Calculated properties

We ran PBEsol, fully quasi-harmonic on cubic NaBaIrH₆ (F4̄3m, No. 216) and found that its mean linear thermal expansion at 300 K in the full quasi-harmonic approximation by PBEsol is 29.9 10⁻⁶/K.
We ran GGA-PBEsol on orthorhombic MoNiB₂ (Pnma, No. 62) and found that its mean linear thermal expansion at 300 K in the full quasi-harmonic approximation by PBEsol is 6.8 10⁻⁶/K and its share of the other modes' expansion at 300 K that stiffening modes cancel, by PBEsol is 0.0 %.
We ran GGA-PBEsol on Ga3Si5P2 (I-4m2) and found that its mean linear thermal expansion at 300 K in the full quasi-harmonic approximation by PBEsol is 3.4 10⁻⁶/K and its share of the other modes' expansion at 300 K that stiffening modes cancel, by PBEsol is 39 %.
When tetragonal CuGaGe₂P₄ (I4̄, No. 82) is calculated with GGA-PBEsol, the mean linear thermal expansion at 300 K in the full quasi-harmonic approximation by PBEsol is 6.0 10⁻⁶/K and the share of the other modes' expansion at 300 K that stiffening modes cancel, by PBEsol is 10 %.
When cubic Ir₃Sn₇ (Im3̄m, No. 229) is calculated with GGA-PBEsol, the mean linear thermal expansion at 300 K in the full quasi-harmonic approximation by PBEsol is 11.3 10⁻⁶/K, the share of the other modes' expansion at 300 K that stiffening modes cancel, by PBEsol is 0.0 % and the mismatch with 8 × 10⁻⁶/K of the mean linear thermal expansion from 300 to 1000 K by PBEsol is 3.2 10⁻⁶/K.
When orthorhombic Cu₂HgIn₃ (Pmma, No. 51) is calculated with GGA-PBEsol, the mean linear thermal expansion at 300 K in the full quasi-harmonic approximation by PBEsol is 22.7 10⁻⁶/K and the share of the other modes' expansion at 300 K that stiffening modes cancel, by PBEsol is 0.0 %.
When orthorhombic NiSi₂P₃ (Cmc2₁, No. 36) is calculated with GGA-PBEsol, the mean linear thermal expansion at 300 K in the full quasi-harmonic approximation by PBEsol is 3.4 10⁻⁶/K and the share of the other modes' expansion at 300 K that stiffening modes cancel, by PBEsol is 36 %.
When hexagonal Ti₃Mo₂Ga₃H (P6₃/mcm, No. 193) is calculated with GGA-PBEsol, the mean linear thermal expansion at 300 K in the full quasi-harmonic approximation by PBEsol is 12.8 10⁻⁶/K and the share of the other modes' expansion at 300 K that stiffening modes cancel, by PBEsol is 0.0 %.
We ran GGA-PBEsol on rock salt TiC (Fm3̄m, No. 225) and found that its mean linear thermal expansion at 300 K in the full quasi-harmonic approximation by PBEsol is 5.8 10⁻⁶/K, its share of the other modes' expansion at 300 K that stiffening modes cancel, by PBEsol is 0.0 % and its mismatch with 8 × 10⁻⁶/K of the mean linear thermal expansion from 300 to 1000 K by PBEsol is 0.7 10⁻⁶/K. In experiments on it, the linear thermal expansion coefficient is 7.2 10⁻⁶/K (nominal average value).
When hexagonal NaMgGa₄ (P6̄m2, No. 187) is calculated with GGA-PBEsol, the mean linear thermal expansion at 300 K in the full quasi-harmonic approximation by PBEsol is 36.8 10⁻⁶/K and the share of the other modes' expansion at 300 K that stiffening modes cancel, by PBEsol is 0.0 %.
When NbFeSb (F-43m) is calculated with PBEsol, fully quasi-harmonic, the mean linear thermal expansion at 300 K in the full quasi-harmonic approximation by PBEsol is 6.9 10⁻⁶/K. As measured, it has a linear thermal expansion coefficient of 9 10⁻⁶/K (polycrystal, 99% dense, 300 to 1073 K, push-rod dilatometer).
When TbAg2Si2 (I4/mmm) is calculated with GGA-PBEsol, the mean linear thermal expansion at 300 K in the full quasi-harmonic approximation by PBEsol is 13.7 10⁻⁶/K.